Cd$_{2}$SiS$_{4}$ [No. 121], cell parameters taken from Hg$_{2}$SiS$_{4}$
functional: r2SCAN+SOC
computed band gap: 2.66 eV

Al$_{4}$HgSb$_{4}$S [No. 160]
functional: PET-OMat-S (machine-learned potential)
remark: without LO-TO splitting
highest zone-center phonon: 427 cm-1

LaRhNiGa2 [I-4m2]
functional: PET-OMat-S (machine-learned potential)
bulk modulus: 96 GPa

Rb2CaMgAs2 [P-4m2]
functional: DFT-HSE06
electron effective mass: 0.18 m_e

SrTiSb (strontium titanium antimonide) [No. 139], (110) biaxial strain, ε$_{∥}$ = +1%, ε$_{⊥}$ = 0
functional: DFT-PBEsol
remark: without LO-TO splitting
highest zone-center phonon: 221 cm-1

AuGeTe$_{4}$ [No. 12], +1.2% biaxial strain parallel to (010)
functional: DFT-HSE06
volume: 27.4 Å³/atom

Cd3Mn3S2Se4 [P-3m1]
functional: PBEsol+SOC
remark: not the ground state
magnetic moment: 1.14 μB/atom

intermetallic HfAuZn$_{2}$ [No. 216]
functional: vdW-DF3-opt2
remark: without LO-TO splitting
highest zone-center phonon: 161 cm-1

intermetallic TiNbVW [No. 216], +1.5% biaxial strain parallel to (001)
functional: DFT-PBEsol
remark: without LO-TO splitting
highest zone-center phonon: 237 cm-1

intermetallic Ta$_{2}$Al [No. 69]
functional: r2SCAN+SOC
density of states within about 0.2 eV of the Fermi level: 0.640 states/eV per atom
mean Fermi velocity: 4.428 10⁵ m/s

K$_{3}$AlP$_{2}$ (potassium aluminum phosphide) [No. 72], +1.6% biaxial strain parallel to (001)
functional: DFT-PBEsol
remark: doubtful
static dielectric constant: 11.6

Y2CoGe3 [Cm]
functional: DFT-HSE06
computed band gap: 0.00 eV

tetragonal rutile tin dioxide
functional: GAM
computed band gap: 1.22 eV
experimental value: band gap = 3.7 eV (n-type)

lithium antimonide [No. 225], +1% biaxial strain parallel to (001)
functional: PBEsol on HSE06 bands+SOC
remark: doubtful: the differences between the cells may be largely numerical noise or rounding
hole mobility at 300 K (mean over directions): 98.30 cm²/(V s)
hole mobility at 300 K (in the strained plane, on average): 99.17 cm²/(V s)
hole mobility at 300 K (normal to the strained plane): 96.54 cm²/(V s)

CaZrHf$_{2}$O$_{7}$ (calcium zirconium hafnium oxide) [No. 5], +1% biaxial strain parallel to (001)
functional: DFT-PBEsol
energy relative to the unstrained cell: 1.764 meV/atom
mean in-plane stress, positive in tension: 1.842 GPa

LiHgBr$_{3}$ (lithium mercury bromide) [No. 12], -0.5% biaxial strain parallel to (001)
functional: r2SCAN+D3(BJ)
remark: without LO-TO splitting
highest zone-center phonon: 282 cm-1

K4Li4TeSe3 [Pm]
functional: DFT-PBEsol
computed band gap: 2.56 eV

Heusler GaNi$_{2}$Nb [No. 225]
functional: N12
lowest optical phonon at the zone centre (negative if imaginary): 136.6 cm⁻¹

ScAgCuSi (scandium silver copper silicide) [No. 216]
functional: rMS-RPBEl
volume: 15.7 Å³/atom

intermetallic TaNb$_{2}$Au$_{6}$ [No. 166], pressurized to 8 GPa
functional: OFR2
volume: 16.3 Å³/atom

ordered Cd$_{0.25}$Zn$_{0.75}$Se$_{0.25}$Te$_{0.5}$S$_{0.25}$ [No. 6]
functional: GW (G0W0@r2SCAN)
computed band gap: 1.47 eV

ordered PtTe$_{0.25}$S$_{0.75}$Se [No. 8]
functional: HSE06+D3(BJ)
remark: doubtful: it relaxed to a cell whose proportions differ from the given one's by over 8%
density of states within about 0.4 eV of the Fermi level: 0.164 states/eV per atom
energy of mixing from PtSSe and PtTeSe in the P2/m structure: 12.82 meV/atom

intermetallic Pt$_{3}$Au$_{2}$ [No. 164], (11-20) biaxial strain, ε$_{∥}$ = +3%, ε$_{⊥}$ = 0
functional: LDA (VWN)
density of states within about 0.2 eV of the Fermi level: 1.025 states/eV per atom

SbInSe$_{2}$Te [No. 8]
functional: DFT (LDA)
remark: doubtful: it includes the strain energy of another functional's geometry
formation energy: -0.33 eV/atom

ordered CdS$_{0.4}$Se$_{0.4}$Te$_{0.2}$ [No. 160]
functional: DFT-PBEsol
shear modulus (Hill average): 15.11 GPa
Young's modulus (Hill average): 41.31 GPa
elastic constant C11: 73.32 GPa
elastic constant C12: 44.44 GPa
elastic constant C13: 37.02 GPa
elastic constant C33: 83.11 GPa

cinnabar cadmium telluride, -1.2% biaxial strain parallel to (10-10)
functional: PET-MAD-S 1.6 (machine-learned potential)
volume: 31.0 Å³/atom
experimental value: unstrained CdTe (F-43m): volume = 34.01 Å³/atom (diffraction)

W2CoRu5 [I4/mmm]
functional: DFT-HSE06
elastic Debye temperature: 497.9 K

intermetallic Cu$_{4}$Pt [No. 12]
functional: DFT-HSE06
density of states within about 0.2 eV of the Fermi level: 0.242 states/eV per atom

PbZnPAs [No. 160]
functional: DFT-PBEsol
formation energy: 0.04 eV/atom

LuHAt$_{2}$ [No. 194]
functional: DD-RSH-CAM
computed band gap: 3.53 eV

Ti$_{6}$In$_{2}$O (titanium indium oxide) [No. 164]
functional: DFT-r2SCAN
formation energy: -0.84 eV/atom

Mo5Pt [Cmmm]
functional: PET-OMat-S (machine-learned potential)
volume: 15.8 Å³/atom